Simulation summary

hexagonal Mg₂AlB₆ (space group P6/mmm); isotropic Eliashberg theory in PBEsol; isotropic Eliashberg Tc: 1.3 K
Zn2GaTe2SeI (space group Cm); r2SCAN; volumetric mass density: 5.23 g/cm³; E_coh: 2.62 eV atom⁻¹
orthorhombic Y₂P₄O₁₃ (space group C222₁); r2SCAN; average volume per atom: 13.8 Å³/atom [expt.: volume = 13.56 Å³/atom (diffraction)]
stannite Cu₂HgGeTe₄; HSE06; theoretical band-gap energy: 0.42 eV
hexagonal Sc₂TlC (space group P6₃/mmc); r2SCAN; energy above the convex hull of competing phases: -3 meV/atom; N(EF): 0.24 per eV per atom
Sr2CdO2Cl2 (space group C2/m); r2SCAN (remark: without LO-TO splitting); highest optical phonon frequency at Γ: 582 cm^-1
beta-lithium aluminium hydride; r2SCAN; wavenumber of the most intense Raman band in the 1500–3000 cm⁻¹ region: 1777 cm^-1; Raman efficiency of the most intense line between 1500 and 3000 cm⁻¹: 1540.1 10⁻⁹ per cm and steradian; Raman efficiency summed over all non-longitudinal modes between 1500 and 3000 cm⁻¹: 1881.0 10⁻⁹ per cm and steradian; integrated intensity of the strongest Raman peak between 1500 and 3000 cm⁻¹ relative to the whole spectrum: 62 %
tetragonal Sr₂AlSn₅ (space group P4/mmm); r2SCAN; average volume per atom: 27.5 Å³/atom
cubic KNa₂Sb (space group Fm3̄m); r2SCAN+rVV10; enthalpy of formation: -0.59 eV atom⁻¹
monoclinic Hg₂SbF₇ (space group P2/m); r2SCAN+D4; enthalpy of formation: -2.06 eV atom⁻¹
Ba5Zr2O9 (space group P2/c); r2SCAN; volumetric elastic modulus: 90 GPa; rigidity modulus: 31 GPa; E-modulus: 83 GPa
SrY5As4 (space group R-3m); r2SCAN; average volume per atom: 29.3 Å³/atom
tetragonal La₂YAu₂ (space group P4/mbm); a learned potential, which relaxed it where DFT didn't; volume V from ML-potential-only geometry optimization: 27.39 Å³/atom; formation energy of the structure optimised solely with a machine-learnt potential: -0.646 eV atom⁻¹; distance to the convex hull for the structure optimised solely with a machine-learnt potential: 30 meV/atom
trigonal BaTaO₂N (barium tantalum oxynitride) (space group P3₁); HSE06; theoretical band-gap energy: 2.61 eV [expt.: BaTaO2N (alloy, Pm-3m): band gap = 2.0 eV]
tetragonal AgGaGeSe₄ (space group I4̄); r2SCAN+rVV10; enthalpy of formation: -0.43 eV atom⁻¹
KRhGeO4 (space group Pnma); r2SCAN; total magnetic moment per atom: 0.00 μ_B/atom
Rb3Co2H9 (space group R3m); r2SCAN; average volume per atom: 14.4 Å³/atom
Rh2UO6 (space group P-31m); r2SCAN; volumetric mass density: 8.55 g/cm³; energy above the convex hull of competing phases: 51 meV/atom; E_coh: 5.65 eV atom⁻¹
orthorhombic Nb₄W (space group Fmmm); r2SCAN; enthalpy of formation: -0.01 eV atom⁻¹
2H-silicon carbide (space group P6₃mc); PBEsol, Reuss's bound at 300 K; Reuss lower bound on the bulk modulus at T = 300 K from GGA-PBEsol: 216.6 GPa [expt.: SiC (β (cubic), F-43m): bulk modulus = 224 GPa]
tetragonal KHf₂N₃ (space group I4/mmm); r2SCAN; electron effective mass m*: 0.34 mₑ
YGaTeO6 (space group P312), wavelength: 1064; crystal optics for second-harmonic generation (r2SCAN's bands, shifted to HSE06's gap); birefringence at 1064 nm: 0.070; shortest phase-matched second-harmonic wavelength: 324 nm
Sr(OH)2 (space group P-3m1); optB86b-vdW; average volume per atom: 12.7 Å³/atom
monoclinic GaAlF₆ (space group C2/m); r2SCAN, of the electrons alone, at long wavelengths; birefringence: 0.009; refraction index: 1.386
orthorhombic BiO(IO₃) (bismuth oxyiodate) (space group Pca2₁); r2SCAN+D4; total magnetic moment per atom: 0.00 μ_B/atom
tetragonal BaPd₂P₂ (space group P4/mmm); linear response in PBEsol; electron-phonon coupling constant: 0.36
Ac2MgGeO6 (space group Fm-3m); r2SCAN, averaged at 300 K; average hole effective mass: 1.89 mₑ
BaYAuTe3 (space group Cmcm); r2SCAN; volumetric mass density: 6.89 g/cm³; energy above the convex hull of competing phases: -4 meV/atom; E_coh: 4.19 eV atom⁻¹
YPaAl2C3 (space group Pmn21); r2SCAN; volumetric mass density: 6.76 g/cm³; energy above the convex hull of competing phases: 12 meV/atom; E_coh: 6.27 eV atom⁻¹
TaCBr (space group Pmmn); r2SCAN+rVV10; total magnetic moment per atom: 0.00 μ_B/atom
trigonal MnAg₂P₂ (space group P3̄m1); r2SCAN; total magnetic moment per atom: 0.67 μ_B/atom
orthorhombic RbCd₂ (space group Imma); r2SCAN; enthalpy of formation: -0.05 eV atom⁻¹